At the GW (G0W0@r2SCAN) level, Lu2O7Si2 (space group P21/c) shows a computed band gap of 7.69 eV. In experiments on Lu2O7Si2 (C2/m), the optical gap is 7.15 eV (10 K, exciton peak in synchrotron VUV luminescence excitation). According to r2SCAN, MgRu2Sn (space group Fm-3m) has a computed band gap of 0.00 eV. At the r2SCAN+U+rVV10 level, CuGa2O12Se4 (space group P21/c) shows a computed band gap of 2.39 eV. According to r2SCAN, Pd4Sc3Si6Y2 (space group Immm) has a computed band gap of 0.00 eV. At the GW (G0W0@r2SCAN) level, N3Sr2Ta (space group C2/c) shows a computed band gap of 3.80 eV. At the HSE06 level, AcCaN4Tc (space group P21/m) shows a computed band gap of 2.53 eV. At the HSE06 level, FeMgO4Ti (space group P4122) shows a computed band gap of 2.48 eV. At the HSE06 level, Ag2Br6CsTl (space group R3) shows a computed band gap of 1.07 eV.